According to r²SCAN, Hf3GaC2 in #194 has a G of 130 GPa and an elastic modulus of 311 GPa. At the r²SCAN+rVV10 level, BiSb3S6 in P21/m shows a G of 18 GPa and an elastic modulus of 45 GPa. At the r²SCAN level, Sr3Cd2Sb4 in #12 shows a G of 22 GPa and an elastic modulus of 54 GPa. At the r²SCAN+rVV10 level, Cd4MnTe5 in I-4m2 shows a G of 13 GPa and an elastic modulus of 36 GPa. According to r²SCAN, Co2CuGe2 in #51 has a G of 92 GPa and an elastic modulus of 235 GPa. According to r²SCAN, Th3Ni2B2C3 in #139 has a G of 84 GPa and an elastic modulus of 217 GPa. At the r²SCAN+rVV10 level, YBiO3 in #161 shows a G of 22 GPa and an elastic modulus of 59 GPa. According to r²SCAN+rVV10, Al3Se in R-3m has a G of 35 GPa and an elastic modulus of 89 GPa. At the r²SCAN+rVV10 level, pyrite-type MgSe2 in Pa-3 shows a G of 35 GPa and an elastic modulus of 87 GPa. At the r²SCAN level, K2NaAs in #194 shows a G of 12 GPa and an elastic modulus of 29 GPa. According to r²SCAN, Nb2SnC MAX phase in P63/mmc has a G of 85 GPa and an elastic modulus of 220 GPa. As measured, it has a Young's modulus of 216 GPa. At the r²SCAN+U level, Ni18MnO20 in #139 shows a G of 102 GPa and an elastic modulus of 262 GPa.